Computed values

PBE+D3 run on c-BP (remark: doubtful) finished: volume = 12 Å³/atom; vs experiment: volume 11.68 Å³/atom (diffraction)
DFT-PBE run on W3MoGeSi7 (space group I4mm, #107), (110) plane strained biaxially by +3% finished: volume = 14 Å³/atom
rVV10 run on PbSi3C2Ge2 (space group P3m1, #156) finished: volume = 17 Å³/atom
MACE-MPA-0 (machine-learned potential) run on Hf3SnO8 (space group Pmm2) finished: volume = 11 Å³/atom
PET-MAD-S 1.6 (machine-learned potential) run on PbSiP2 (space group P3m1, #156) finished: volume = 28 Å³/atom
DFT (LDA) run on InVTe4 (space group P-6m2, #187), FM (remark: doubtful) finished: volume = 26 Å³/atom
DFT-r2SCAN run on Cd2ZnTe3 (space group Imm2, #44), -0.75% uniaxial deformation along [001] finished: volume = 33 Å³/atom
DFT-PBE run on Zr2Cr2Ni2Si5 (space group Ibam, #72) finished: volume = 14 Å³/atom
PET-MAD-S 1.6 (machine-learned potential) run on B3 ZnO, (111) plane strained biaxially by +2% finished: volume = 12 Å³/atom; vs experiment: unstrained ZnO (P63mc): volume 11.90 Å³/atom (293 K, diffraction)
rSCAN run on SrSnHf2O6 (space group P4/mmm), at 2 GPa finished: volume = 14 Å³/atom
DFT-PBEsol run on Zn2STe (space group R3m, #160), +1.5% uniaxial deformation along [0001] finished: volume = 24 Å³/atom
AM05 run on MgZnO2 (space group P-4m2, #115), P = 8 GPa finished: volume = 11 Å³/atom
DFT-PBE run on WMo7N8 (space group P-6m2, #187) finished: volume = 10 Å³/atom
DFT-PBE run on CdZnTe2 (space group P3m1, #156), (0001) plane strained biaxially by -1% finished: volume = 32 Å³/atom
CHGNet 0.3.0 (machine-learned potential) run on TaV2MoO6 (space group R3, #146), +1% uniaxial deformation along [0001] (remark: doubtful: it relaxed to a cell whose proportions differ from the given one's by over 8%) finished: volume = 12 Å³/atom
DFT-PBE run on CdFeO2 (space group Pmmm, #47) finished: volume = 12 Å³/atom
DFT-PBEsol run on RuCoSi2 (space group P4/mmm, #123), (001) plane strained biaxially by +1.5% finished: volume = 12 Å³/atom
DFT (LDA) run on Mg2TiGeO6 (space group R3, #146), +1% uniaxial deformation along [0001] finished: volume = 10 Å³/atom
DFT-PBEsol run on rutile MgF2 (space group P4_2/mnm, #136), P = 2.5 GPa finished: volume = 11 Å³/atom; vs experiment: MgF2 (P42/mnm) at ambient pressure: volume 10.87 Å³/atom (diffraction)
DFT-PBE run on TiZrSi2O8 (space group I-4m2, #119) finished: volume = 11 Å³/atom
PBEsol+SOC run on SnGe3 (space group P3m1, #156), (0001) plane strained biaxially by -0.8% finished: volume = 26 Å³/atom
PBEsol+U run on Pb2SnTiO6 (space group Fm-3m, #225), (001) plane strained biaxially by -1.5% finished: volume = 13 Å³/atom
DFT-PBE run on SrCaTe2 (space group R-3m) finished: volume = 35 Å³/atom
PBE+D3(BJ) run on 4H-SiC, P = 10 GPa finished: volume = 10 Å³/atom; vs experiment: SiC (R3m) at ambient pressure: volume 10.33 Å³/atom (diffraction)
PET-OMAD-S (machine-learned potential) run on CaWO4 (space group I4_1/a, #88) finished: volume = 13 Å³/atom; vs experiment: volume 13.03 Å³/atom (diffraction)
PW91 run on AlCu (space group R-3m) finished: volume = 14 Å³/atom; vs experiment: AlCu (C2/m): volume 14.03 Å³/atom (diffraction)
DFT-PBEsol run on Cd3Mg5S8 (space group P3m1, #156) finished: volume = 23 Å³/atom
DFT-PBE run on InAlP2 (space group P3m1, #156) finished: volume = 23 Å³/atom
DFT-PBE run on SrPbTi2O6 (space group P4mm) finished: volume = 13 Å³/atom
EAM (force field) run on W2Mo (space group P-3m1, #164) finished: volume = 16 Å³/atom
DFT-PBEsol run on Zr2GeSiTe8 (space group Pmmm, #47) finished: volume = 31 Å³/atom
PET-OMat-S (machine-learned potential) run on PdFe2 (space group Fmmm, #69) finished: volume = 13 Å³/atom